[HSE06] tetragonal Be2PdS3 (P42/mmc): formation energy = -0.97 eV/atom
[isotropic Eliashberg theory in PBEsol] tetragonal Ta2B (ditantalum boride) (I4/m): superconducting temperature by isotropic Eliashberg theory = 0.3 K [measured: Ta2B (C16 (Al2Cu type), I4/mcm): superconducting temperature 3.12 K]
[r2SCAN] tetragonal SrCd2Ga2 (I4/mmm): volume = 23.4 Å³/atom
[PBEsol] rhombohedral K2Al2Sb2O7 (R-3m): volume = 17.9 Å³/atom [measured: K2Al2Sb2O7 (P-3m1): volume 17.00 Å³/atom (293 K, diffraction)]